Computed values

Calculations on WS2 with 25% MoS2, doped with 10^20.62 cm⁻³ Ta, grown at 1100 °C with anion share 1 and 10^−4 bar of hydrogen, annealed at 675 °C with r²SCAN (remark: hydrogen from H2 or its compound with the anion, whichever gives it the lower chemical potential; an upper limit) yield a log₁₀ of the concentration of compensating charges in cm⁻³ of 12.

Calculations on Y5Cl (#164) with r2SCAN yield a crystal density of 4.38 g/cm^3, an atomisation energy per atom of 4.17 eV/atom and a N(EF) of 0.922 per eV per atom.

Calculations on CdSO4 (I41/a) with r2SCAN yield a volume of 11 Å³ per atom. Experiment gives CdSO4 (Pmn21) a volume of 12.12 Å³/atom (diffraction).

With r²SCAN, we obtain for CuGaSe2, doped with 10^18.5 cm⁻³ Li, grown at 750 °C with anion share 1 and copper share 1 and 10^−2 bar of hydrogen, annealed at 400 °C a thermal ionisation energy of the acceptor of 0.0408 eV.